Computed values

formula  space group  case  functional  result  experiment
L10 NbIr  -  Li dopant on an Ir site, 1 of 16 replaced  GGA-PBEsol  density of states within about 0.4 eV of the Fermi level 0.782 states/eV per atom  -
PuAl3  Pm-3m  neutral Al vacancy, 32-atom cell  r²SCAN  density of states within about 0.4 eV of the Fermi level 0.840 states/eV per atom; net spin moment of the cell 0.000 μB; largest spin moment on one atom 5.277 μB  -
ZrTaSi  P4/nmm  -  optPBE-vdW  density of states within about 0.4 eV of the Fermi level 0.453 states/eV per atom  -
HfRh4Zn2Al  P4/mmm, no. 123  -  GGA-PBEsol  density of states within about 0.4 eV of the Fermi level 0.249 states/eV per atom  -
HfNbTe4  P-3m1, no. 164  Bi dopant on a Nb site, 1 of 4 replaced  HSE06+D3(BJ)  density of states within about 0.4 eV of the Fermi level 0.286 states/eV per atom  -
Ru3Co3Ge2Si4  Amm2, no. 38  neutral vacant Ru site (next to 2 Co, 4 Ge, 4 Ru and 4 Si), 36-atom supercell  GGA-PBEsol  density of states within about 0.4 eV of the Fermi level 0.535 states/eV per atom; spin polarisation near the Fermi level 2.65 %; net spin moment of the cell 4.637 μB; largest spin moment on one atom 0.649 μB  -
Ge2C  I4_1/amd, no. 141  neutral interstitial O, 30-atom supercell  LDA  density of states within about 0.4 eV of the Fermi level 0.132 states/eV per atom  -
Hf2BTe  R-3m  neutral B vacancy, 28-atom cell  GGA-PBEsol  density of states within about 0.4 eV of the Fermi level 0.430 states/eV per atom  -
Cu2NiZnTe4  I-42m, no. 121  Li dopant on a Cu site, 1 of 8 replaced  r²SCAN  density of states within about 0.4 eV of the Fermi level 0.696 states/eV per atom  -
K2ScRuO6  Fm-3m, no. 225  La dopant on a Sc site, 1 of 4 replaced  GGA-PBEsol  density of states within about 0.4 eV of the Fermi level 0.412 states/eV per atom  -
MgCu2O3  Pmmn, no. 59  C dopant on an O site (5-fold site), C doping level: 8.33%  WC  density of states within about 0.4 eV of the Fermi level 0.306 states/eV per atom  -
SmMn6Ge6  P6/mmm, no. 191  -  r²SCAN  density of states within about 0.4 eV of the Fermi level 0.606 states/eV per atom; spin polarisation near the Fermi level 9.95 %; largest spin moment on one atom 4.922 μB  -
TaW2MoSe8  P-6m2, no. 187  -  r²SCAN  density of states within about 0.4 eV of the Fermi level 0.206 states/eV per atom  -
Ti4Co7Ge3Si3  R3m, no. 160  neutral vacant Ti site (12-fold site), 34-atom supercell  MS0  density of states within about 0.4 eV of the Fermi level 0.486 states/eV per atom  -
Mg2Ge  P31m, no. 157  Li dopant on a Mg site (4-fold site), 1 of 18 replaced  r2SCAN+rVV10  density of states within about 0.4 eV of the Fermi level 0.209 states/eV per atom  -
Ti5Sn3  P6_3/mcm, no. 193  -  r2SCAN+rVV10+SOC  density of states within about 0.4 eV of the Fermi level 0.821 states/eV per atom  -
Ba2MgZn3Ga4  P-4m2  neutral Ba interstitial, 30-atom cell  OFR2  density of states within about 0.4 eV of the Fermi level 0.433 states/eV per atom  -
Ag15In4Sb  P4/mmm  neutral Ag vacancy (site 4 of 6), 40-atom cell  r2SCAN+D4  density of states within about 0.4 eV of the Fermi level 0.294 states/eV per atom  -
Fe3Sn  P6_3/mmc, no. 194  -  mBEEF  density of states within about 0.4 eV of the Fermi level 0.550 states/eV per atom; spin polarisation near the Fermi level -23.67 %; largest spin moment on one atom 2.540 μB  ordered moment = 2.27 μB (single crystal, for Fe, 2 K, SQUID saturation magnetisation per Fe)
ScZrCoGe2  C2/m, no. 12  Ti dopant on a Sc site, Ti doping level: 16.7%  HSE06  density of states within about 0.4 eV of the Fermi level 0.360 states/eV per atom  -
Hf2Zr2Se5Te3  P3m1  neutral Hf-on-Zr antisite (site 1 of 2), 36-atom cell  rev-vdW-DF2  density of states within about 0.4 eV of the Fermi level 0.267 states/eV per atom  -
AuSnSb  P3m1, no. 156  neutral Sn antisite on the Au site, 27-atom supercell  r²SCAN  density of states within about 0.4 eV of the Fermi level 0.487 states/eV per atom  -
W3Mo3Al2  Pmm2, no. 25  -  GGA-PBEsol  density of states within about 0.4 eV of the Fermi level 0.413 states/eV per atom  -
Nb3Co  Pm-3n, no. 223  neutral Co antisite on the Nb site, 32-atom supercell  optB88-vdW  density of states within about 0.4 eV of the Fermi level 1.129 states/eV per atom  -